optPBE-vdW predicts that MgCoO$_3$ (magnesium cobalt oxide) (R-3) has a highest spin magnetic moment among all atomic sites of 0.689 μB. r2SCAN+rVV10 gives the (110) surface plane of NaCoF$_3$ (sodium cobalt fluoride) (Cmcm) (film thickness 5.7 Å) a highest spin magnetic moment among all atomic sites of 2.626 μB. r2SCAN meta-GGA predicts that KNaSmTaO$_5$ (P4/nmm) has a highest spin magnetic moment among all atomic sites of 4.889 μB. r2SCAN meta-GGA predicts that Br substituting for O (site 2 of 5) in Li4MoO5 (P-1) (1 in 20) (remark: doubtful: differences from other cells or methods may come from unequal k-meshes, smearings or other settings) has a highest spin magnetic moment among all atomic sites of 0.549 μB. HSE03 gives a tetragonal rutile VO$_2$(101) slab (film thickness 4.8 Å) a highest spin magnetic moment among all atomic sites of 0.875 μB. r2SCAN meta-GGA predicts that RbFeO$_6$I (P312) has a highest spin magnetic moment among all atomic sites of 1.734 μB. PBEsol+SOC gives SrRuOsO6 (P312) a highest spin magnetic moment among all atomic sites of 0.002 μB. DFT (PBEsol) gives the Co-Ag-Al compound Co$_2$AgAl (P-6m2) (remark: doubtful) a highest spin magnetic moment among all atomic sites of 0.856 μB. r2SCAN meta-GGA gives Mo$_{\mathrm{Ta}}$ in Ta$_2$O$_5$ (tantalum oxide) (Cmmm) (Mo doping level: 12.5%) (remark: doubtful) a highest spin magnetic moment among all atomic sites of 0.508 μB. r2SCAN+D3(BJ) predicts that Re$_{\mathrm{Al}}$ (next to 1 N) in Al$_6$C$_3$N$_2$ (R-3m) (1 of 24 replaced) (remark: doubtful: the result may have an error that comes from the set-up or the analysis) has a highest spin magnetic moment among all atomic sites of 0.042 μB. HSE12s predicts that W$_2$TiVO$_8$ (tungsten titanium vanadium oxide) (P2/m) (remark: not the ground state; doubtful: the run may have ended in a false, metastable or unconverged electronic or spin state) has a highest spin magnetic moment among all atomic sites of 1.694 μB. r2SCAN meta-GGA gives the (001) surface plane of Co$_4$InO$_8$ (cobalt indium oxide) (F-43m) (film thickness 12.2 Å) a highest spin magnetic moment among all atomic sites of 0.405 μB. r2SCAN+rVV10 gives neutral V$_{\mathrm{In}}$ (site 2 of 2) in In$_2$Al$_5$P$_4$As$_3$ (R3m) (42 atoms per supercell) a highest spin magnetic moment among all atomic sites of 0.439 μB. PBEsol+SOC predicts that Sm substituting for Y in YScGa (P4/nmm) (1 in 8) has a highest spin magnetic moment among all atomic sites of 5.471 μB and a maximum absolute local orbital moment of 2.092 μB. As measured, GeCu2O4 (I41/amd) has an ordered moment of 0.89 μB (for Cu, 2 K, neutron powder diffraction). rev-vdW-DF2+U predicts that spinel GeCu$_2$O$_4$ (I4$_1$/amd) (remark: not the ground state) has a highest spin magnetic moment among all atomic sites of 0.698 μB. BEEF-vdW predicts that NbSi$_{15}$N$_{16}$O$_8$ (P1) has a highest spin magnetic moment among all atomic sites of 0.727 μB. r2SCAN+rVV10 predicts that the (100) surface plane of Cs$_2$CuMnCl$_6$ (cesium copper manganese chloride) (I4/mmm) (film thickness 3.6 Å) has a highest spin magnetic moment among all atomic sites of 3.740 μB. HSE06 hybrid DFT gives V substituting for Ta (site 1 of 2) in MnTa2S4Se2 (P3m1) (1 in 8) (remark: not the ground state) a highest spin magnetic moment among all atomic sites of 3.740 μB. DFT (PBEsol) predicts that Cs$_2$FeH$_4$ (cesium iron hydride) (I4/mmm) has a highest spin magnetic moment among all atomic sites of 1.944 μB. TASK predicts that RaCo$_2$F$_6$ (radium cobalt fluoride) (P-31m) has a highest spin magnetic moment among all atomic sites of 2.799 μB. r2SCAN meta-GGA gives the (010) surface plane of VGaO$_3$ (vanadium gallium oxide) (Cmcm) (film thickness 6.0 Å) (remark: not the ground state) a highest spin magnetic moment among all atomic sites of 1.613 μB. DFT-LDA predicts that the (001) surface plane of MoInO$_4$ (molybdenum indium oxide) (P2$_1$/c) (film thickness 7.3 Å) has a highest spin magnetic moment among all atomic sites of 0.000 μB. HSE06 hybrid DFT gives Sr2MgRhO6 (I4/m) (remark: not the ground state) a highest spin magnetic moment among all atomic sites of 1.456 μB. DFT (PBEsol) gives the (11-20) surface plane of Ti$_2$RhNiSb$_2$ (titanium rhodium nickel antimonide) (R3m) (film thickness 4.2 Å) a highest spin magnetic moment among all atomic sites of 0.403 μB. HSE06 hybrid DFT gives a double perovskite Sr$_2$CeIrO$_6$(010) slab (film thickness 11.7 Å) a highest spin magnetic moment among all atomic sites of 0.506 μB. DFT (PBEsol) gives Ba$_2$CrF$_6$ (barium chromium fluoride) (Cmce) (remark: doubtful: two programs disagree under PBEsol) a highest spin magnetic moment among all atomic sites of 2.941 μB. SCAN+rVV10 predicts that the (001) surface plane of NaMoF$_6$ (sodium molybdenum fluoride) (Fm-3m) (film thickness 4.2 Å) has a highest spin magnetic moment among all atomic sites of 0.846 μB. PBEsol+U predicts that MgVO$_3$ (magnesium vanadium oxide) (Cmcm) has a highest spin magnetic moment among all atomic sites of 1.047 μB. r2SCAN meta-GGA gives Rh$_{\mathrm{Ru}}$ in Y$_3$RuO$_7$ (yttrium ruthenium oxide) (C222$_1$) (1 of 4 replaced) (remark: not the ground state) a highest spin magnetic moment among all atomic sites of 1.765 μB. HSE06 hybrid DFT gives Fe$_9$Se$_7$S (F-43m) (remark: doubtful) a highest spin magnetic moment among all atomic sites of 3.159 μB. N12 gives a scheelite-type TmVO$_4$(001) slab (film thickness 5.5 Å) a highest spin magnetic moment among all atomic sites of 1.716 μB. HSE06 hybrid DFT predicts that the (010) surface plane of La$_2$ScTiO$_6$ (lanthanum scandium titanium oxide) (P2$_1$/c) (film thickness 11.3 Å) has a highest spin magnetic moment among all atomic sites of 0.714 μB.